With hybrid DFT (HSE06), we obtain for Na3Tl3MnBr8 (R-3m) a largest magnitude of the magnetisation integrated over one Mn-centred atomic sphere of 4.59 Bohr magnetons.

With hybrid DFT (HSE06), we obtain for K3NaCr2Cl9 (P-3m1) a largest magnitude of the magnetisation integrated over one Cr-centred atomic sphere of 3.11 Bohr magnetons.

With hybrid DFT (HSE06), we obtain for Cd2Fe3O8 (C2) a largest magnitude of the magnetisation integrated over one Fe-centred atomic sphere of 3.95 Bohr magnetons and a largest magnitude of the magnetisation integrated over one O-centred atomic sphere of 0.12 Bohr magnetons.

Calculations on huntite-type YFe3(BO3)4 (R32) with hybrid DFT (HSE06) yield a largest magnitude of the magnetisation integrated over one Fe-centred atomic sphere of 4.08 Bohr magnetons.

With hybrid DFT (HSE06), we obtain for manganese(II) chromite (Fd-3m) a largest magnitude of the magnetisation integrated over one Mn-centred atomic sphere of 4.04 Bohr magnetons and a largest magnitude of the magnetisation integrated over one Cr-centred atomic sphere of 2.46 Bohr magnetons.

Calculations on SrBiMn2O6 (I4mm) with hybrid DFT (HSE06) yield a largest magnitude of the magnetisation integrated over one Mn-centred atomic sphere of 3.11 Bohr magnetons.

With hybrid DFT (HSE06), we obtain for Cs3RbSc2Br9 (P-3m1) a largest magnitude of the magnetisation integrated over one Sc-centred atomic sphere of 0.34 Bohr magnetons.

Calculations on Sr2CoFeO6 (Cmmm) with hybrid DFT (HSE06) yield a largest magnitude of the magnetisation integrated over one Fe-centred atomic sphere of 3.32 Bohr magnetons, a largest magnitude of the magnetisation integrated over one Co-centred atomic sphere of 2.65 Bohr magnetons and a largest magnitude of the magnetisation integrated over one O-centred atomic sphere of 0.15 Bohr magnetons.

Calculations on Ba2YO4 (I4/mmm) with hybrid DFT (HSE06) yield a largest magnitude of the magnetisation integrated over one O-centred atomic sphere of 0.44 Bohr magnetons.

Calculations on Sr5Ir3O12 (P-62m) with hybrid DFT (HSE06) yield a largest magnitude of the magnetisation integrated over one Ir-centred atomic sphere of 0.78 Bohr magnetons and a largest magnitude of the magnetisation integrated over one O-centred atomic sphere of 0.18 Bohr magnetons.

Calculations on thallium manganese trichloride (Pnma) with hybrid DFT (HSE06) yield a largest magnitude of the magnetisation integrated over one Mn-centred atomic sphere of 4.48 Bohr magnetons. Experiment gives TlMnCl3 (phase not stated) an ordered moment of 4.7 μB (for Mn, 4.2 K, neutron diffraction).

Calculations on TlAg2HgF8 (F222) with hybrid DFT (HSE06) yield a largest magnitude of the magnetisation integrated over one Ag-centred atomic sphere of 0.61 Bohr magnetons.

Calculations on K2RhH2F8 (P21/c) with hybrid DFT (HSE06) yield a largest magnitude of the magnetisation integrated over one Rh-centred atomic sphere of 0.60 Bohr magnetons.

Calculations on ZrWO4 (I41/amd) with hybrid DFT (HSE06) yield a largest magnitude of the magnetisation integrated over one W-centred atomic sphere of 1.11 Bohr magnetons.

Calculations on Sr2MnF6 (P42/mnm) with hybrid DFT (HSE06) yield a largest magnitude of the magnetisation integrated over one Mn-centred atomic sphere of 4.30 Bohr magnetons.

With hybrid DFT (HSE06), we obtain for Y2Te (C2/m) a largest magnitude of the magnetisation integrated over one Y-centred atomic sphere of 0.26 Bohr magnetons.

With hybrid DFT (HSE06), we obtain for Ac2NiRhO6 (P21/c) a largest magnitude of the magnetisation integrated over one Ni-centred atomic sphere of 1.68 Bohr magnetons and a largest magnitude of the magnetisation integrated over one Rh-centred atomic sphere of 0.57 Bohr magnetons.

With hybrid DFT (HSE06), we obtain for Sr2YHfO6 (P21/c) a largest magnitude of the magnetisation integrated over one O-centred atomic sphere of 0.24 Bohr magnetons.

With hybrid DFT (HSE06), we obtain for RbNa2TiF6 (Pnnm) a largest magnitude of the magnetisation integrated over one Ti-centred atomic sphere of 0.73 Bohr magnetons.

Calculations on Ni3(SeO3)3·H2O (P-1) with hybrid DFT (HSE06) yield a largest magnitude of the magnetisation integrated over one Ni-centred atomic sphere of 1.73 Bohr magnetons. In experiments on Ni3(SeO3)3·H2O (P-1), the ordered moment is 2 μB (triclinic selenite hydrate, for Ni, 2 K, neutron powder diffraction).

Calculations on Bi2CuRhO6 (P21/c) with hybrid DFT (HSE06) yield a largest magnitude of the magnetisation integrated over one Cu-centred atomic sphere of 0.72 Bohr magnetons and a largest magnitude of the magnetisation integrated over one Rh-centred atomic sphere of 0.49 Bohr magnetons.

Calculations on SrAlF6 (R-3m) with hybrid DFT (HSE06) yield a largest magnitude of the magnetisation integrated over one F-centred atomic sphere of 0.16 Bohr magnetons.

With hybrid DFT (HSE06), we obtain for Ba2CeMoO6 (I4/m) a largest magnitude of the magnetisation integrated over one Mo-centred atomic sphere of 1.03 Bohr magnetons.

With hybrid DFT (HSE06), we obtain for Li5WO5 (C2/m) a largest magnitude of the magnetisation integrated over one W-centred atomic sphere of 0.38 Bohr magnetons.